Simulation summary

Task: estimate the HSEsol+SOC result for tetragonal Bi1 Nb1 Ti1 V1 (space group I4/mmm, #139).
Answer: calculated band gap 0.00 eV

Task: estimate the GGA-PBEsol result for rock-salt BaO (space group Fm3̄m, #225).
Answer: Poisson's ratio (Hill average) 0.292, longitudinal speed of sound in a polycrystal 4.563 km/s, transverse speed of sound in a polycrystal 2.472 km/s and elastic Debye temperature 299.2 K
Measurements on BaO (Fm-3m) find a Poisson's ratio of 0.282 (rock salt, 280 K, adiabatic, Hill average of single-crystal constants, ultrasonic pulse), a longitudinal speed of sound of 4.523 km/s (rock salt, 298 K, adiabatic, Hill average of single-crystal constants, ultrasonic pulse), a transverse speed of sound of 2.476 km/s (rock salt, 296 K, adiabatic, Hill average of single-crystal constants, ultrasonic pulse) and a Debye temperature of 320 K.

Q: What does PET-OMAD-S+D3(BJ) (machine-learned potential) give for triclinic S1 Sb2 Se1 Te2 (space group P1̄, #2)?
A: The energy of formation is -0.17 eV/atom.

Task: estimate the optB86b-vdW result for orthorhombic Ga1 In1 Sc4 (space group Amm2, #38).
Answer: density of states within about 0.4 eV of the Fermi level 1.204 states/eV per atom

Q: What does HSE06 hybrid DFT give for alpha-CaF₂ ([110], [001] shear strain component = +2.25%)?
A: The calculated band gap is 9.31 eV.
When unstrained CaF2 (Fm-3m) is measured, the band gap is 11.6 eV.

Q: What does SevenNet-0+D3(BJ) (machine-learned potential) give for monoclinic Nb1 O4 Y1 (space group P2/c, #13)?
A: The volume is 12.4 Å³/atom.
In experiments on Nb1 O4 Y1 (C2/c), the volume is 12.22 Å³/atom (diffraction).

Task: estimate the DD-RSH-CAM result for tetragonal Al3 As1 Sb2 (space group I4̄m2, #119) (-2.4% (001) biaxial strain).
Answer: calculated smallest direct gap 1.533 eV

Q: What does DFT-LDA give for SrLa2InN (space group P4/mmm)?
A: The density of states within about 0.4 eV of the Fermi level is 0.644 states/eV per atom.

Task: estimate the GGA-PBEsol result for TaRh4Al5 (space group P4/mmm).
Answer: bulk modulus 199 GPa

Task: estimate the GGA-PBEsol result for orthorhombic Ba2 Cu3 O5 (space group Cmmm, #65).
Answer: energy of formation -1.47 eV/atom

Q: What does r2SCAN meta-GGA give for tetragonal Au1 Pt1 (space group P4/nmm, #129) ((2+2) SL)?
A: The density of states within about 0.4 eV of the Fermi level is 0.864 states/eV per atom, the Drude plasma energy (mean over directions) is 5.906 eV, the Drude plasma energy (in the basal plane) is 6.387 eV, the Drude plasma energy (along c) is 4.801 eV, the resistivity times mean free path, ρλ (mean over directions) is 8.864 10⁻¹⁶ Ω m² and the resistivity times mean free path, ρλ (in the basal plane) is 7.458 10⁻¹⁶ Ω m².

Task: estimate the PET-OMat-S+D3(BJ) (machine-learned potential) result for rhombohedral As4 Ga7 Sb3 (space group R3m, #160).
Answer: bulk modulus 57 GPa

Q: What does HSE06 hybrid DFT give for tetragonal Ba1 O2 Sc2 (space group I4/mmm, #139)?
A: The lowest optical phonon at the zone centre (negative if imaginary) is 47.13 cm⁻¹.

Q: What does HSE12 give for ε-FeSi (space group P2₁3, #198) ((001) plane strained biaxially by +3%, remaining dimensions unchanged) (remark: doubtful: the k-points may have missed a band edge, or a crossing of bands)?
A: The calculated band gap is 1.95 eV.
When unstrained FeSi (B20, P213) is measured, the band gap is 0.06 eV (approximate value).

Q: What does r2SCAN meta-GGA give for rhombohedral Ge4 Si1 Sn5 (space group R3m, #160)?
A: The lattice constant a is 4.317 Å, the lattice constant c is 53.34 Å, the density is 5.277 g/cm³ and the mean distance to the nearest neighbour is 2.600 Å.

Task: estimate the MACE-MPA-0 (machine-learned potential) result for rhombohedral Co1 Ni3 (space group R3̄m, #166) (+2.4% (0001) biaxial strain).
Answer: energy relative to the unstrained cell 15.78 meV/atom and mean in-plane stress, positive in tension 9.057 GPa

Task: estimate the rMS-RPBEl result for trigonal Cu2 Ge1 Sc2 Sn1 (space group P3m1, #156).
Answer: density of states within about 0.2 eV of the Fermi level 0.192 states/eV per atom

Q: What does PET-OMat-S (machine-learned potential) give for tetragonal Hf1 In1 Ti1 Zn1 (space group P4mm, #99)?
A: The shear modulus (Hill average) is 42.31 GPa, the Young's modulus (Hill average) is 111.0 GPa, the elastic constant C11 is 135.5 GPa, the elastic constant C12 is 78.10 GPa, the elastic constant C13 is 82.05 GPa and the elastic constant C33 is 127.2 GPa.

Task: estimate the r2SCAN meta-GGA result for rhombohedral Cd1 Se2 Te3 Zn4 (space group R3m, #160) (+2% [11̄00] uniaxial strain, lateral dimensions fixed) (remark: without LO-TO splitting).
Answer: top optical phonon 220 cm-1

Task: estimate the r2SCAN+D3(BJ) result for orthorhombic Al1 In1 S3 (space group Cmc2₁, #36).
Answer: energy of formation -1.09 eV/atom

Q: What does HSEsol give for hexagonal Ag1 Na1 Te1 (space group P6₃/mmc, #194)?
A: The calculated smallest direct gap is 1.062 eV.

Q: What does optB88-vdW give for monoclinic Al2 As2 Ga1 In1 Sb2 (space group Cm, #8) (remark: doubtful: the gap is so narrow that the bands may be inverted)?
A: The hole mass (harmonic mean over directions) is 0.083 m_e.

Q: What does vdW-DF give for rhombohedral C1 Si1 Ta2 (space group R3̄m, #166) (at the lattice parameters of Ta₂GaC)?
A: The density of states within about 0.2 eV of the Fermi level is 0.666 states/eV per atom and the mean Fermi velocity is 5.013 10⁵ m/s.

Task: estimate the r2SCAN meta-GGA result for RbNaCdO2 (space group C2/m).
Answer: mean electron mass 0.31 m_e